Benchmark for K3B6O10Br (R3m)

Volume. Calculations give 13.11 Å³/atom with DFT (PBEsol), 13.08 Å³/atom with DFT (r2SCAN), 13.39 Å³/atom with AM05, 14.25 Å³/atom with RPBE, 13.06 Å³/atom with MS2, 13.23 Å³/atom with PBE0, 13.7 Å³/atom with BEEF-vdW, 13.3 Å³/atom with revPBE+D3, 13.63 Å³/atom with DFT (PBE), 13.22 Å³/atom with hybrid DFT (HSE06), 13.04 Å³/atom with LAK, 12.85 Å³/atom with r²SCAN+rVV10, 12.81 Å³/atom with HSE06+D3 and 12.48 Å³/atom with DFT-LDA. In the lab it is 13.08 Å³/atom (293 K, diffraction).

Lattice constant a. Calculations give 10.04 Å with HSEsol, 10.26 Å with vdW-DF2, 10.17 Å with B3LYP, 10.11 Å with PBE0, 10.31 Å with RPBE, 10.11 Å with hybrid DFT (HSE06), 10.11 Å with DFT (r2SCAN), 10.06 Å with r²SCAN0, 10.26 Å with BLYP, 10.12 Å with vdW-DF3-opt2, 9.977 Å with DFT-LDA, 10.11 Å with LAK, 10.11 Å with DFT (PBEsol) and 10.2 Å with DFT (PBE). Experiment gives 10.115 Å (single crystal).

Lattice constant c. Calculations give 8.847 Å with r²SCANh, 8.84 Å with HSEsol, 8.979 Å with hybrid DFT (HSE06), 8.824 Å with vdW-DF-cx, 9.249 Å with revPBE, 8.859 Å with DFT (r2SCAN), 8.777 Å with HSE06+D3, 8.803 Å with optB86b-vdW, 8.748 Å with r²SCAN+rVV10, 9.063 Å with DFT (PBE), 8.683 Å with DFT-LDA, 8.974 Å with PBE0, 9.284 Å with RPBE and 8.893 Å with DFT (PBEsol). Measurements give 8.859 Å (single crystal) and 8.869 Å (296 K, diffraction).